{"compound": "zirconium vanadium antimonide Zr5VSb2", "space_group": "I4/mcm", "method": "r²SCAN", "bulk modulus [GPa]": 105}
{"compound": "intermetallic Mg2Ag", "space_group": "I4/mmm", "system": "(0 0 1) slab", "method": "r²SCAN", "work function [eV]": 3.30}
{"compound": "copper magnesium aluminum selenide CuMg2AlSe4", "space_group": "I-4", "method": "HISS", "calculated band gap by HISS [eV]": 3.29, "calculated excess of the least direct gap over the band gap by HISS [eV]": 0.00}
{"compound": "2H-NbSe2", "experimental value": "plasma energy 2.71 eV (in the basal plane, from the integrated optical conductivity, on a single crystal)", "method": "r2SCAN, from the optical spectrum", "plasma energy of the free electrons [eV]": 2.69}
{"compound": "InTeS2", "space_group": "R-3m", "method": "r2SCAN+rVV10", "density [g/cm³]": 5.05, "energy above competing phases [meV/atom]": 83, "cohesive energy [eV/atom]": 3.21, "states at Fermi level [per eV per atom]": 0.33}
{"compound": "LiSrVF6", "space_group": "P-31c", "system": "(10-10) surface", "method": "r²SCAN", "ionization energy [eV]": 4.90}
{"compound": "intermetallic TbCu2Al3", "space_group": "P6/mmm", "method": "r²SCAN", "density [g/cm³]": 6.18, "energy above competing phases [meV/atom]": -16, "states at Fermi level [per eV per atom]": 0.25}
{"compound": "samarium copper antimonide SmCuSb2", "space_group": "P4/nmm", "system": "(1 0 2) slab", "method": "GGA-PBEsol", "surface energy [J/m²]": 0.88}
{"compound": "lithium hafnium sulfide Li2HfS3", "space_group": "C2/m", "method": "HSE", "calculated least direct gap [eV]": 2.66}
{"compound": "vanadium oxide VO", "space_group": "Pmmn", "method": "r²SCAN", "magnetic moment [μB per atom]": 0.00}
{"compound": "Sr7GeN6", "space_group": "Pbcn", "method": "r²SCAN", "density [g/cm³]": 4.87, "energy above competing phases [meV/atom]": -12, "cohesive energy [eV/atom]": 3.99}
{"compound": "NaInGe2O6", "space_group": "C2/c", "method": "r2SCAN+rVV10", "largest acousto-optic figure of merit for longitudinal sound [10⁻¹⁵ s³/kg]": 1.14, "largest Brillouin figure n⁷p²/ρv [10⁻⁹ m² s/kg]": 48.3, "change of the mean refractive index with pressure [10⁻³ per GPa]": 2.15, "largest stress-optic coefficient [per TPa]": 6.49}
{"compound": "Sb", "space_group": "Im-3m", "system": "(3 2 1) slab", "method": "r2SCAN+rVV10", "remark": "perhaps lowered by a distortion", "surface energy [J/m²]": 0.17}
{"compound": "Y5Sb4S", "space_group": "R-3m", "method": "r²SCAN", "volume [Å³ per atom]": 28.1}
{"compound": "rubidium thorium fluoride RbThF5", "space_group": "P21/c", "system": "element: Th", "method": "r²SCAN", "field gradient Vzz at Th [10²¹ V/m²]": -19.33, "asymmetry η of the gradient at Th": 0.66, "quadrupole coupling of ²²⁹Th [MHz]": 1453.3, "frequency of ²²⁹Th's highest NQR line [MHz]": 406.5}
{"compound": "AgGaSeS", "space_group": "Cc", "method": "r²SCAN", "density [g/cm³]": 5.19, "energy above competing phases [meV/atom]": 3, "cohesive energy [eV/atom]": 3.38}
{"compound": "SbTeSe4", "space_group": "P2/m", "method": "rev-vdW-DF2", "density [g/cm³]": 5.82, "energy above competing phases [meV/atom]": 37, "states at Fermi level [per eV per atom]": 0.36}
{"compound": "La2Co2Br", "space_group": "P-6m2", "method": "r2SCAN, from the optical spectrum", "plasma energy of the free electrons [eV]": 1.99}
{"compound": "V2SiC", "space_group": "P63/mmc", "method": "r²SCAN", "volume [Å³ per atom]": 11.2}
{"compound": "gallium sulfide GaS2", "space_group": "P-1", "system": "(0 0 1) slab", "method": "r2SCAN+D4", "surface energy [J/m²]": 0.27}
{"compound": "Ca3SbBO3", "space_group": "P63/mmc", "method": "r²SCAN", "density [g/cm³]": 3.43, "energy above competing phases [meV/atom]": -42, "cohesive energy [eV/atom]": 5.54}
{"compound": "zirconium copper silicide ZrCuSi2", "space_group": "P4/nmm", "method": "r²SCAN", "magnetic moment [μB per atom]": 0.00}
{"compound": "Cu2ZnGeSe2S2", "space_group": "Pmn21", "method": "DD-RSH-CAM with spin-orbit coupling", "calculated excess of the least direct gap over the band gap by DD-RSH-CAM [eV]": 0.00}
{"compound": "HfBi", "space_group": "Cmcm", "system": "gap: HSE06", "method": "r2SCAN, with independent particles", "thickness for an optical density of 3 at 193 nm [nm]": 40, "film's refractive index n at 193 nm": 1.56, "film's extinction coefficient k at 193 nm": 2.71}